Formula	Symmetry	Method	Remark	Result	experiment
RbCdVBr6	No. 5	r2SCAN+U+rVV10	-	theoretical Eg^dir 1.51 eV	-
Rb2CePd3F12	No. 166	r2SCAN	-	theoretical Eg^dir 1.46 eV	-
Tl3Ce2PuS6	C2/m	r2SCAN+rVV10	-	theoretical Eg^dir 0.35 eV	-
La2S6O21	No. 2	HSE06	-	theoretical Eg^dir 7.33 eV; theoretical electronic band gap Eg with SOC included 7.25 eV	-
Sr2NiH6	No. 64	HSE06	-	theoretical Eg^dir 2.34 eV; theoretical electronic band gap Eg with SOC included 2.29 eV	-
CaIn2As2O7	R32	HSE06	-	theoretical Eg^dir 4.19 eV; theoretical electronic band gap Eg with SOC included 4.19 eV	-
Ba6Mn5OS15	No. 20	HSE06	-	theoretical Eg^dir 0.59 eV	-
NaSr2BiS4	No. 74	HSE06	-	theoretical Eg^dir 2.70 eV; theoretical electronic band gap Eg with SOC included 2.06 eV; theoretical smallest direct gap including spin–orbit coupling (SOC) 2.13 eV	-
PbRu2O6	No. 162	HSE06	-	theoretical Eg^dir 1.61 eV	-
BeS	No. 186	HSE06	-	theoretical Eg^dir 5.32 eV; theoretical electronic band gap Eg with SOC included 4.17 eV	BeS (F-43m): band gap 5.5 eV
Ce3AgS6	No. 36	r2SCAN	-	theoretical Eg^dir 0.17 eV	-
Re2O7	No. 19	HSE06	-	theoretical Eg^dir 4.17 eV; theoretical electronic band gap Eg with SOC included 4.04 eV; theoretical smallest direct gap including spin–orbit coupling (SOC) 4.04 eV	-
K2NaIrO6	Fm-3m	HSE06	-	theoretical Eg^dir 1.27 eV; theoretical electronic band gap Eg with SOC included 1.20 eV; theoretical smallest direct gap including spin–orbit coupling (SOC) 1.23 eV	-
CaMnTi(PO4)3	No. 9	HSE06	-	theoretical Eg^dir 2.67 eV	-
RuOF2	Pca21	r2SCAN+rVV10	-	theoretical Eg^dir 0.77 eV	-
MgZnSe2	Pmc21	HSE06	-	theoretical Eg^dir 3.00 eV; theoretical electronic band gap Eg with SOC included 2.87 eV; theoretical smallest direct gap including spin–orbit coupling (SOC) 2.87 eV	-
RbK3P2O7	No. 20	r2SCAN	-	theoretical Eg^dir 4.89 eV	-
CuAu-ordered CuAlSe2	-	HSE06	-	theoretical Eg^dir 2.14 eV; theoretical electronic band gap Eg with SOC included 2.08 eV	CuAlSe2 (I-42d): band gap 2.67 eV (295 K); CuAlSe2 (chalcopyrite, I-42d): band gap 2.7 eV (298 K)
NaLiAs2S4	No. 1	r2SCAN	-	theoretical Eg^dir 1.63 eV	-
PmPdSb	F-43m	HSE06	4f levels left out	theoretical Eg^dir 1.39 eV; theoretical electronic band gap Eg with SOC included 0.39 eV; theoretical smallest direct gap including spin–orbit coupling (SOC) 1.21 eV	-
type-I clathrate Ge19P4Br4	-	HSE06	-	theoretical Eg^dir 2.36 eV; theoretical electronic band gap Eg with SOC included 2.23 eV	-
monazite-type LaAsO4	No. 14	GW (G₀W₀@r2SCAN)	-	theoretical Eg^dir 7.46 eV; Z(VBM) 0.78; Z_CBM 0.83; theoretical electronic band gap Eg with SOC included 7.34 eV; theoretical smallest direct gap including spin–orbit coupling (SOC) 7.46 eV	-
GdCm(PO4)2	I-4m2	HSE06	-	theoretical Eg^dir 7.27 eV	-
C6H10O6	No. 5	HSE06	-	theoretical Eg^dir 6.07 eV; theoretical electronic band gap Eg with SOC included 6.07 eV	-
Li2MnUSe4	No. 10	r2SCAN	-	theoretical Eg^dir 0.63 eV	-
C14H8CuF4N4O4	No. 2	r2SCAN+rVV10	-	theoretical Eg^dir 2.21 eV	-
Sr2Eu2Sb2O	No. 139	HSE06	-	theoretical Eg^dir 0.73 eV	-
Li3Mn(PO4)2	No. 15	HSE06	-	theoretical Eg^dir 3.62 eV	-
BaCo2(AsO4)2	P-1	HSE06	-	theoretical Eg^dir 4.11 eV	-
BaSrNp2O6	No. 65	HSE06	-	theoretical Eg^dir 3.31 eV	-
As2TeI	No. 166	HSE06	-	theoretical Eg^dir 0.25 eV; theoretical electronic band gap Eg with SOC included 0.17 eV; theoretical smallest direct gap including spin–orbit coupling (SOC) 0.20 eV	-
VMoTe4	No. 187	HSE06	-	theoretical Eg^dir 0.62 eV; theoretical electronic band gap Eg with SOC included 0.43 eV	-